First-principles data

Calculations on ordered W₀.₅Mo₀.₅Se₁.₇₅Te₀.₂₅ (P3m1) (biaxially strained by +3% in the (0001) plane) with GFN1-xTB (tight binding) yield an electron band mass of 1.06 m0.
With MACE-MPA-0 (machine-learned potential), we obtain for Al₃B₄N₆P (Imm2) (biaxially strained by +2% in the (100) plane) a V/N of 8.9 Å^3/atom.
With SCAN, we obtain for HfW2N3 (P-3m1) (at 8 GPa) a density of electronic states g(E) within roughly 0.2 eV on either side of the Fermi level of 0.380 states/eV per atom.
With PBEsol, we obtain for ordered Cd₀.₂Zn₀.₈S (R3m) (uniaxial strain ε = +2.25% along [0001]) a mh* (harmonic average over directions) of 0.512 m0, a strain energy of 3.470 meV/atom and a longitudinal stress in uniaxial tension (+) or compression (−) of 2.586 GPa.
Calculations on Cu4ClI3 (Cm) with PBEsol yield a calculated lowest direct bandgap of 0.767 eV.
With rev-vdW-DF2, we obtain for ordered W₀.₂₅Mo₀.₇₅S₁.₅Te₀.₅ (Imm2) (remark: doubtful: the gap is so narrow that the bands may be inverted) an electron band mass of 0.55 m0.
Calculations on ordered Ge₀.₅Si₀.₅C (R3m) with PET-MAD-S 1.6+D3(BJ) (machine-learned potential) yield a V/N of 16.2 Å^3/atom.
With PBEsol, we obtain for Pb2HfTiO6 (P4/mmm) a formation enthalpy of -2.48 eV atom⁻¹.
With WC, we obtain for CsCoCl₃ (R3̄m) (remark: not the ground state; doubtful) a density of electronic states g(E) within roughly 0.4 eV on either side of the Fermi level of 0.583 states/eV per atom and a spin polarization near the Fermi level of -77.13 %.
With MACE-MPA-0 (machine-learned potential), we obtain for Cd₂HfSnO₆ (P4/m) a formation enthalpy of -2.03 eV atom⁻¹.
Calculations on a sheet of InI3 with r²SCAN yield a lowest zone-centre optic mode frequency (negative when imaginary) of 39.38 cm^-1.
With vdW-DF2, we obtain for YF3 (Pm-3m) a V/N of 21.6 Å^3/atom. Experiment gives YF3 (Pnma) a volume of 11.95 Å³/atom (diffraction).
With PBEsol, we obtain for ZrSnO₄ (Cmmm) an a of 6.801 Å, a b-axis lattice constant of 6.866 Å, a c lattice constant of 3.212 Å, a calculated density of 6.066 g cm⁻³, a mean nearest-neighbour distance of 2.078 Å and a shortest Sn–neighbor distance in the first coordination shell of 2.072 Å.
With PBEsol, we obtain for Ba₂BiNbO₆ (Fm3̄m) a calculated VBM–CBM gap of 2.18 eV. Experiment gives Ba2BiNbO6 (double perovskite, R-3) a band gap of 2.8 eV (film, 300 K, UV-vis-NIR absorption).
Calculations on L10 NiPt (P4/mmm) with LDA yield a net magnetic moment μ of 0.46 μB per atom. In experiments on Ni0.5Pt0.5 (alloy, Fm-3m), the saturation moment per atom is 0.22 μB (average moment per atom).
With PBE, we obtain for Ba₃HfTi₂O₉ (Pmm2) (biaxially strained by -1.2% in the (100) plane) a strain energy of 3.650 meV/atom and a mean in-plane stress σ∥ (positive = tensile) of -3.352 GPa.
With PBE, we obtain for Sr₂Cu₃InO₇ (Pmmm) an a of 3.665 Å, a b-axis lattice constant of 3.887 Å, a c lattice constant of 11.55 Å, a calculated density of 5.981 g cm⁻³, a mean nearest-neighbour distance of 2.054 Å and a shortest In–neighbor distance in the first coordination shell of 2.328 Å.
With PBE+D3(BJ), we obtain for ordered W₀.₇₅Mo₀.₂₅Se₂ (Imm2) (+1% biaxial (001) strain at constant perpendicular cell length) a calculated VBM–CBM gap of 0.87 eV.
With PBEsol, we obtain for a 2D form of MoSSe a lowest zone-centre optic mode frequency (negative when imaginary) of 159.0 cm^-1.
With PBE, we obtain for TaW₂ (Fmmm) a bulk modulus K of 266 GPa.
Calculations on ordered WS₁.₂₅Se₀.₇₅ (Cm) (Cm-ordered, unlike-pair fraction 45%) with GFN1-xTB (tight binding) yield a V/N of 17.4 Å^3/atom.
With PBEsol+U, we obtain for Sr2HfNbO6 (P4/mmm) a density of electronic states g(E) within roughly 0.2 eV on either side of the Fermi level of 0.226 states/eV per atom.
With CHGNet 0.3.0 (machine-learned potential), we obtain for ordered PbZr₀.₅Ti₀.₅O₃ (P4mm) a V/N of 14.3 Å^3/atom.
With PBEsol, we obtain for VTeF₂ (P4/mmm) (remark: not the ground state) a calculated density of 4.698 g cm⁻³, a mean nearest-neighbour distance of 2.087 Å, an a of 3.790 Å, a c lattice constant of 5.329 Å and a mean bond length between the V site and its 4 nearest neighbours of 1.895 Å.